DFT results

Crystal & Space group & Case & Theory & Remark & Result & measured \\
\hline
TiZr2O6 & Immm, orthorhombic & pressurized to 6 GPa & PBE & - & volume 10.3 Å³ per atom & - \\
Ge2Si & C2/m, monoclinic & biaxial ε_∥ = +0.5%, (010) plane & PBEsol & - & energy relative to the unstrained cell 0.595 meV/atom; mean in-plane stress, positive in tension 0.880 GPa & - \\
YRu3SnSi & P-6m2 & +2.4% biaxial strain in the (0001) plane & PBE & - & volume 18.6 Å³ per atom & - \\
Mg2CdZnO4 & Pm, monoclinic & [001]–[010] shear strain: +1.12% & r2SCAN & - & energy relative to the unstrained cell 0.151 meV/atom; shear stress 0.338 GPa & - \\
CaZn3O4 & Pm, monoclinic & - & PBE0@PBE & - & computed band gap 3.64 eV & - \\
SnPt3SSe7 & P3m1, trigonal & biaxial ε_∥ = +1.6%, (0001) plane & r²SCAN+rVV10 & - & density of states within about 0.4 eV of the Fermi level 0.180 states/eV per atom & - \\
Ta2GeC & Immm, orthorhombic & - & PET-OMAD-S (machine-learned potential) & without LO-TO splitting & highest zone-center phonon frequency 803 cm⁻¹ & - \\
SnCSi2O8 & C2 & -1.5% biaxial strain in the (001) plane & PBE & - & mean electron effective mass 0.66 electron masses & - \\
Ag4AsF & R-3m, rhombohedral & pressurized to 5 GPa & PBEsol & - & lattice constant a 4.677 Å; lattice constant c 15.07 Å; density 9.166 g/cm³; mean distance to the nearest neighbour 2.428 Å; shortest distance from As to its first shell of neighbours 2.579 Å; longest distance from As to its first shell of neighbours 2.710 Å & - \\
Fe2CoNi & Cm, monoclinic & pressurized to 2.5 GPa & PBEsol & - & computed band gap 0.00 eV & - \\
WReSTe3 & P3m1, trigonal & - & revPBE & - & density of states within about 0.2 eV of the Fermi level 0.505 states/eV per atom & - \\
Nb2SiC & P4/mmm, tetragonal & +2% biaxial (001) strain at constant perpendicular cell length & PBE & - & density of states within about 0.2 eV of the Fermi level 0.558 states/eV per atom; mean Fermi velocity 5.432 10⁵ m/s; energy relative to the unstrained cell 16.87 meV/atom; mean in-plane stress, positive in tension 9.154 GPa & - \\
TaNbS5 & Pm, monoclinic & - & PBE & - & formation energy -0.61 eV per atom & - \\
Na3Cr3GeO8 & P2/m & -1% uniaxial strain along [010] & PBEsol & - & lattice constant a 5.025 Å; lattice constant b 5.834 Å; lattice constant c 5.704 Å; density 4.439 g/cm³; mean distance to the nearest neighbour 2.025 Å; shortest distance from Cr to its first shell of neighbours 1.981 Å & - \\
MoSSe & - & 2D sheet & PBE & - & lattice constant a 3.250 Å; mean distance to the nearest neighbour 2.459 Å; height between the outermost atoms 3.233 Å & - \\
Tl2Pb2CuO6 & I4/mmm & at 5 GPa & PBE & - & change in volume -5.232 % & - \\
B2 caesium bromide & - & - & PBEsol & - & volume 38.3 Å³ per atom & - \\
ordered GaP0.5As0.5 & P3m1, trigonal & - & PBEsol & - & volume 21.8 Å³ per atom & - \\
NaIn3 & Pm-3m & - & PBEsol & - & volume 24.7 Å³ per atom & - \\
rutile tin(IV) oxide & P42/mnm, tetragonal & - & LDA & - & volume 12.2 Å³ per atom & volume 11.97 Å³/atom (diffraction) \\
SnZr3Ge4 & P-43m & - & PBE+rVV10L & - & formation energy 0.31 eV per atom & - \\
Ba3ZrHf2O9 & P-3m1, trigonal & - & SevenNet-0+D3(BJ) (machine-learned potential) & - & bulk modulus 165 GPa & - \\
ordered Mg0.25Cd0.75S & Amm2, orthorhombic & -3% uniaxial strain parallel to [001] & LDA & - & volume 23.2 Å³ per atom & - \\
ordered WS1.5Se0.5 & Pmm2, orthorhombic & +2% uniaxial strain parallel to [001] & PBE+D3(BJ) & - & lattice constant a 3.173 Å; lattice constant b 12.30 Å; lattice constant c 5.622 Å; density 8.214 g/cm³; mean distance to the nearest neighbour 2.430 Å; shortest distance from Se to its first shell of neighbours 2.523 Å & - \\